{"formula": "Ir₂Si₃Te₃", "sg": "R3̄", "xc": "r²SCAN+rVV10", "V/N [Å3/atom]": 21.5}
{"formula": "L10 iron platinum", "sg": "P4/mmm", "xc": "DFT-r2SCAN", "V/N [Å3/atom]": 13.9, "experiment": "volume 13.70 Å³/atom (diffraction)"}
{"formula": "BaY2S4", "sg": "Cmcm", "xc": "DFT-r2SCAN", "V/N [Å3/atom]": 26.0}
{"formula": "SrNbO₂", "sg": "I4/mmm", "xc": "DFT-r2SCAN", "V/N [Å3/atom]": 15.7}
{"formula": "W₂CrCu₃", "sg": "P1", "xc": "DFT-r2SCAN", "V/N [Å3/atom]": 13.4}
{"formula": "CaSn₈", "sg": "R3̄m", "xc": "DFT-r2SCAN", "V/N [Å3/atom]": 34.1}
{"formula": "VCu₂Au", "sg": "P6₃/mmc", "xc": "DFT-r2SCAN", "V/N [Å3/atom]": 14.7}
{"formula": "SrMn₂PtTe₆", "sg": "C2/m", "xc": "DFT-r2SCAN", "V/N [Å3/atom]": 28.5}
{"formula": "CdGaTeI₃", "sg": "Cm", "xc": "r²SCAN+rVV10", "V/N [Å3/atom]": 37.4}
{"formula": "NiSO4·H2O", "sg": "C2/c", "xc": "r²SCAN+rVV10", "V/N [Å3/atom]": 9.3, "experiment": "volume 9.50 Å³/atom (diffraction)"}
{"formula": "NaYV₂O₆", "sg": "Pmc2₁", "xc": "DFT-r2SCAN", "V/N [Å3/atom]": 10.5}
{"formula": "MgMnScO₄", "sg": "R3m", "xc": "DFT-r2SCAN", "V/N [Å3/atom]": 11.2}